Simulation summary

Ag2VF5 (C2/c, No. 15) was studied in PBE+U, where its net spin moment equals 0.0 μB/atom.
When RbAuSe (Cmcm) is measured, a = 6.782, b = 8.332, c = 6.744 Å (diffraction, on the paper's own axes). Within PBE, RbAuSe (Cmcm) is found to have a unit-cell parameter a of 6.947 Å, a cell parameter along the b axis of 8.418 Å, a c lattice constant of 7.298 Å, a crystallographic density Dx of 5.625 g/cm^3, a mean nearest-neighbor separation of 2.804 Å and a minimum first-shell coordination distance d_min of Rb of 3.509 Å.
Within GW (G₀W₀@PBE), InAlO3 (P63/mmc, No. 194) is found to have a calculated VBM–CBM gap of 4.1 eV.
Within RPBE, HfSi3O8 (P-4m2, No. 115) (pressurized to 12 GPa) is found to have a V/N of 10 A^3/atom.
Within HSE06@PBE, Rb2SnAs2 (Ibam) is found to have a calculated lowest direct bandgap of 1.678 eV.
HfGeSi2O8 (P3m1, No. 156) was studied in r2SCAN, where its V/N equals 21 A^3/atom.
ScNbZr2F6 (Amm2, No. 38) (pressurized to 1.5 GPa) was studied in PBE, where its calculated VBM–CBM gap equals 0.0 eV.
orthorhombic-II hafnium oxide (under biaxial strain of -2.25% in the (100) plane, other dimensions fixed) was studied in PBE, where its strain energy equals 17.84 meV/atom and its half-trace of the in-plane stress tensor (compression negative) equals -13.36 GPa.
PbCdTe2 (Imma, No. 74) was studied in MS2 (remark: doubtful: it includes the strain energy of another functional's geometry), where its relative energy E_rel (reference: R-3m ordering) equals 10.36 meV/atom.
ZrRuN2 (R-3m) (+3% uniaxial strain along [11-20]) was studied in PBEsol, where its strain energy equals 13.48 meV/atom and its σ (uniaxial, tension positive) equals 14.02 GPa.
LuIn2Bi2As (P-6m2, No. 187) (pressurized to 0.5 GPa) was studied in LDA, where its volume strain εV equals -1.569 %.
Within PBE, SrMg (Pm-3m) (at 1 GPa) is found to have a V/N of 35 A^3/atom.
Within PBE, CdInAlO4 (Imma, No. 74) (+4.5% isotropic strain within the (001) plane) is found to have an orientationally averaged effective hole mass (harmonic average) of 1.508 m_0 and a half-trace of the in-plane stress tensor (compression negative) of 6.117 GPa.
InGaAlP3 (P3m1, No. 156) was studied in PBEsol, where its orientationally averaged effective hole mass (harmonic average) equals 0.238 m_0, its GH equals 42.07 GPa, its Hill-averaged Young's modulus equals 107.0 GPa, its c11 equals 139.9 GPa and its c12 equals 48.57 GPa.
Within PBE+D4, ordered In0.25Ga0.75N (P3m1, No. 156) ([0001] axis strained uniaxially by -1%) is found to have a V/N of 12 A^3/atom.
Within PBEsol, Li2YInO4 (I-4m2, No. 119) is found to have a V/N of 12 A^3/atom.
Within PBEsol, Ni3Sb2PBr (C2, No. 5) is found to have a mean density of states in a window of roughly ±0.4 eV centred on EF of 0.524 states/eV per atom.
Within mBJ, ordered GaSe0.5S0.5 (P63mc, No. 186) ([1-100] axis strained uniaxially by -2%) is found to have an orientationally averaged effective hole mass (harmonic average) of 0.485 m_0.
Ni4As3Bi (Pmm2, No. 25) ([100] axis strained uniaxially by -1.5%) was studied in PBE, where its first-shell As bond distance (max.) equals 2.782 Å and its mean ε_trans equals 0.614 %.
TiNbC (R3m, No. 160) was studied in PBE, where its mean density of states in a window of roughly ±0.2 eV centred on EF equals 0.755 states/eV per atom and its mean Fermi velocity ⟨vF⟩ equals 3.234 10⁵ m/s.
Within PBE+D3(BJ), AuScSSe (P3m1, No. 156) (remark: doubtful) is found to have a c lattice constant of 6.116 Å.
Within LDA, Al8AsPSb6 (Amm2) (+1.8% shear strain between [001] and [100]) is found to have a calculated VBM–CBM gap of 0.7 eV.
Within EAM (force field), Pt2CoNi (P2/m, No. 10) is found to have a lowest optical-branch frequency at the BZ center (negative for an imaginary mode) of 71.58 cm-1.
MnBr2 (P-3m1) was studied in LDA (remark: not the ground state), where its net spin moment equals 1.7 μB/atom.
ordered Sn0.25Si0.25Ge0.5 (R3m, No. 160) (+2% isotropic strain within the (10-10) plane) was studied in PBE, where its mean density of states in a window of roughly ±0.2 eV centred on EF equals 0.060 states/eV per atom.
In experiments on unstrained TiO2 (anatase, I41/amd), the hole mass is 0.8 m_e (298 K). Within WC, rutile (titanium dioxide) (under +3.6% shear between [110] and [001]) is found to have an orientationally averaged effective hole mass (harmonic average) of 3.120 m_0.
Experimentally, unstrained MoS2 (2H, P63/mmc) has a hole mass of 0.8 m_e (in the basal plane, 20 K, ARPES). 3R-molybdenum disulfide (R3m, No. 160) (under +1.5% shear between [0001] and [11-20]) was studied in vdW-DF-cx (remark: doubtful: the differences between the cells may be largely numerical noise or rounding), where its orientationally averaged effective hole mass (harmonic average) equals 0.687 m_0.
Ag3BS3 (R-3c, No. 167) was studied in mBJ, where its calculated VBM–CBM gap equals 1.3 eV.
HfTi4V2N7 (R3m, No. 160) was studied in MACE-MPA-0 (machine-learned potential), where its V/N equals 10 A^3/atom.
Within r2SCAN, YScSi (I4/mmm, No. 139) is found to have a V/N of 23 A^3/atom.
Within PBE0, WSTe (R3m, No. 160) is found to have a calculated lowest direct bandgap of 2.693 eV.
ordered NiGe0.5Si0.5 (P21/m, No. 11) (-1% isotropic strain within the (001) plane) was studied in PBEsol, where its mean density of states in a window of roughly ±0.4 eV centred on EF equals 0.293 states/eV per atom, its strain energy equals 2.566 meV/atom and its half-trace of the in-plane stress tensor (compression negative) equals -2.951 GPa.